First-principles data

At the HISS level, a sheet of MoTe2 (space group P63mc) (3 layers) (remark: doubtful) shows an electron affinity of 3.8 eV. As measured, MoTe2 (P63/mmc) has an electron affinity of 4.14 eV (film, 5.6 nm, UPS valence edge combined with the Tauc gap).
According to DFT (r2SCAN), the (11-20) hexagonal Sc2CS surface (space group P63/mmc) (film thickness 6.8 Å) has an electron affinity of 3.0 eV.
According to TASK, the (11-20) surface of LiLuSTe (space group P3m1) (6.1 Å film) has an electron affinity of 2.2 eV.
According to r2SCAN+D3(BJ), a sheet of Mo3S5Te (remark: doubtful) has an electron affinity of 3.8 eV.
According to N12, the (010) monoclinic CdGePAs surface (space group Cc) (film thickness 4.1 Å) has an electron affinity of 4.0 eV.
According to hybrid DFT (HSE06), the (11-20) rhombohedral FrKI2 surface (space group R-3m) (film thickness 13.0 Å) has an electron affinity of 1.6 eV.
According to HISS, the (010) orthorhombic Cu2O3 surface (space group Fdd2) (film thickness 8.9 Å) has an electron affinity of 6.5 eV.
At the DFT (PBEsol) level, the (110) orthorhombic InGeI3 surface (space group Cmcm) (film thickness 4.1 Å) (remark: doubtful: the cell's symmetry or starting geometry may have kept it from a lower structure) shows an electron affinity of 4.7 eV.
At the r2SCAN+D3(BJ)-ATM level, a 2D slab of triclinic CuV2F12 (space group P-1) (1 monolayer) shows an electron affinity of 7.0 eV.
At the r2SCAN+D4 level, the (100) surface of CaAl2Te4 (space group P4/nbm) (12.0 Å film) shows an electron affinity of 3.8 eV.
According to OFR2, a 2D slab of monoclinic SnPtO4 (space group C2/m) (3L) has an electron affinity of 5.0 eV.
At the DFT (r2SCAN) level, the (100) surface of Ba2MgF6 (space group I4/mmm) (6.0 Å film) shows an electron affinity of 1.2 eV.
At the DFT (r2SCAN) level, the (100) surface of FrCdP (space group P4/nmm) (20.2 Å film) shows an electron affinity of 2.3 eV.
According to hybrid DFT (HSE06), the (010) surface of CaYAgS3 (space group P21/m) (7.8 Å film) has an electron affinity of 3.0 eV.
According to DFT (PBEsol), the (001) surface of α-cristobalite GeO2 (space group P41212) (5.4 Å film) has an electron affinity of 5.9 eV.
According to HISS, the (010) orthorhombic GaTaO4 surface (space group Pbcn) (film thickness 11.6 Å) has an electron affinity of 3.2 eV.
At the hybrid DFT (HSE06) level, the (110) surface of Ba2Se3 (space group I41md) (10.7 Å film) shows an electron affinity of 3.2 eV.
At the optPBE-vdW level, a 2D slab of rhombohedral HfSn2S3Se3 (space group R3) (3L) (remark: doubtful) shows an electron affinity of 5.7 eV.
At the DFT (LDA) level, the (110) cubic Na2LiCoH6 surface (space group Fm-3m) (film thickness 7.4 Å) shows an electron affinity of 2.9 eV.
According to hybrid DFT (HSE06), a 2D slab of orthorhombic CoC4N2H4Cl2 (space group Cmmm) (3L) has an electron affinity of 3.7 eV.
According to DFT (PBEsol), the (010) monoclinic Cd3HgS3Se surface (space group Cm) (film thickness 8.4 Å) has an electron affinity of 4.4 eV.
At the DFT (LDA) level, a sheet of Hf3PtS8 shows an electron affinity of 5.2 eV.
According to HSEsol, the (010) orthorhombic Ga3NPAs surface (space group Imm2) (film thickness 5.5 Å) has an electron affinity of 4.5 eV.
At the hybrid DFT (HSE06) level, the (001) tetragonal LaSbO4 surface (space group I41/a) (film thickness 8.7 Å) shows an electron affinity of 3.6 eV.
At the hybrid DFT (HSE06) level, the (11-20) hexagonal YScCTe surface (space group P63mc) (film thickness 5.5 Å) (remark: doubtful: this k-mesh is coarse for a metal) shows an electron affinity of 3.4 eV.
At the hybrid DFT (HSE06) level, the (100) orthorhombic RbAuS2 surface (space group Cmcm) (film thickness 8.5 Å) shows an electron affinity of 3.5 eV.
At the HSE06+D3 level, a 2D slab of rhombohedral Sn3S4Se2 (space group R3) (3L) (remark: doubtful) shows an electron affinity of 4.8 eV.
At the HSE12 level, the (11-20) trigonal MgCdSSe surface (space group P3m1) (film thickness 10.4 Å) shows an electron affinity of 3.5 eV.
According to HLE17, a 2D slab of Hf4TiSSe9 has an electron affinity of 6.5 eV.
According to hybrid DFT (HSE06), the (010) monoclinic LaYO4 surface (space group Cm) (film thickness 5.9 Å) has an electron affinity of 0.9 eV.
According to DFT (PBEsol), the (001) wolframite-type MgWO4 surface (space group P2/c) (film thickness 9.9 Å) has an electron affinity of 4.0 eV.
At the r2SCAN+rVV10 level, the (001) orthorhombic Bi2SSe2 surface (space group Pnma) (film thickness 17.3 Å) shows an electron affinity of 4.3 eV.